BiFTe in P3m1; vdW-DF3-opt2; volume per atom: 25.0 Å³ per atom
BeS₂Zn in Pmc2₁; PBEsol+U (remark: doubtful); average electron effective mass: 0.38 m₀
Si₅Sn in P3m1; PET-OMAD-S (machine-learned potential); B0: 75 GPa
CCrHf in P3m1; GGA-PBEsol; total magnetic moment per atom: 0.22 μ_B/atom
antiperovskite InNSc₃, uniaxial strain ∥ [111]: -2%; GGA-PBEsol; average DOS within approximately ±0.2 eV of the Fermi level: 0.453 states/eV per atom; total energy per atom referenced to zero strain: 4.643 meV atom⁻¹; σ_uniaxial (tensile > 0): -4.393 GPa
hcp cobalt in P6₃/mmc, under +3% shear between [1-100] and [0001]; PET-OMat-S (machine-learned potential); total energy per atom referenced to zero strain: 2.424 meV atom⁻¹; shearing stress: 2.381 GPa
Cu₃Pt₂ in R-3m; EAM (force field); volume per atom: 12.6 Å³ per atom
GeLaSeY in R3m; LDA; average DOS within approximately ±0.2 eV of the Fermi level: 0.282 states/eV per atom; mean magnitude of the group velocity on the Fermi surface: 4.051 10⁵ m/s
CuInPd₂ in P4/mmm; HSE; calculated bandgap: 0.00 eV
Cu₂NiSr in R3m; PET-OMat-S (machine-learned potential) (remark: without LO-TO splitting); highest optical phonon frequency at Γ: 247 cm-1
GeO₄Ti in I-4m2, biaxially strained by -3.6% in the (110) plane; rigid-ion Morse (force field); volume per atom: 10.3 Å³ per atom
CuNbO3 in C2/m, +2% biaxial strain in the (001) plane, other dimensions held; GGA-PBEsol; total energy per atom referenced to zero strain: 4.118 meV atom⁻¹; mean biaxial stress (tension positive): 2.493 GPa
CaCuGaLa in F-43m; PET-MAD-S 1.6 (machine-learned potential); lowest q = 0 optical phonon frequency ν_opt (minus sign if imaginary): 37.87 cm-1
Cd₂Hg₂S₅Zn in I-4m2, biaxially strained by -1% in the (001) plane; Stillinger-Weber (force field); lowest q = 0 optical phonon frequency ν_opt (minus sign if imaginary): 41.98 cm-1
Al₃In₃P₂Sb₄ in P3m1; PET-MAD-S 1.6 (machine-learned potential); volume per atom: 28.9 Å³ per atom
Hg2Zn3S4Se in R3m; GGA-PBEsol; formation energy per atom: -0.52 eV/atom
Mg₂Se₅TeZn₄ in P3; GGA-PBEsol; mh* (harmonic average over directions): 0.313 m₀; Voigt–Reuss–Hill shear modulus: 20.94 GPa; Young's modulus (Voigt–Reuss–Hill average): 55.79 GPa; single-crystal elastic constant C11: 86.13 GPa; single-crystal elastic constant C12: 44.37 GPa; single-crystal elastic constant C13: 35.70 GPa
CuAl5 in P4/mmm; HSE (remark: doubtful: it includes the strain energy of another functional's geometry); formation energy per atom: -0.05 eV/atom
CuInRu in P4/nmm; PET-MAD-S 1.6 (machine-learned potential); single-crystal elastic constant C44: 67.19 GPa; ν (Hill average): 0.312; longitudinal sound speed in the polycrystalline material: 4.628 km s⁻¹; isotropic aggregate VS: 2.419 km s⁻¹; Debye temperature from elastic wave velocities: 325.5 K
Mg2STe in P3m1; r²SCAN; lowest q = 0 optical phonon frequency ν_opt (minus sign if imaginary): 66.80 cm-1
CdCu₂GeS₂Se₂ in Fmm2; MS1; calculated minimum direct band gap: 0.418 eV
Cs₂H₅Na₃ in C2/m; GGA-PBEsol (remark: doubtful); average electron effective mass: 0.52 m₀
ZnGa2GeN4 in Pm; RPA@r²SCAN; formation energy per atom: -0.43 eV/atom
gallium niobate in F-43m; r²SCANh; calculated minimum direct band gap: 6.445 eV
thallium hexafluoroarsenate in R-3; r²SCAN (remark: doubtful: two programs disagree under PBEsol); average nearest-neighbor distance: 1.897 Å; shortest As nearest-neighbour distance: 1.743 Å; longest As bond length in the first coordination shell: 1.743 Å
Ni4N in Pm-3m, -0.8% biaxial strain in the (001) plane; GGA-PBEsol; calculated bandgap: 0.00 eV
NbPSi in P4/nmm; GGA-PBEsol; volume per atom: 14.8 Å³ per atom
BaHgSe2 in Amm2, -1% uniaxial strain along [100]; HSE; calculated bandgap: 2.03 eV; vs measured: unstrained BaHgSe2 (Pmc21): band gap = 1.56 eV (optical diffuse reflectance spectroscopy)
S₂Se₃TeZn₆ in P3m1; Stillinger-Weber (force field); lowest q = 0 optical phonon frequency ν_opt (minus sign if imaginary): 39.31 cm-1
As₄In₄MgSe in R3m; GGA-PBEsol; formation energy per atom: -0.37 eV/atom
Fr2TlInBr6 in Fm-3m; HLE16; average electronic part of the relative permittivity: 2.992; long-wavelength refractive index n∞ averaged over polarisation directions: 1.730; birefringence Δn (ne − no): 0.000
Au₈ScTa in P4/m; LAK (remark: doubtful); alloy formation enthalpy from the I4/m parent compounds TaAu₄ and ScAu₄: -19.61 meV atom⁻¹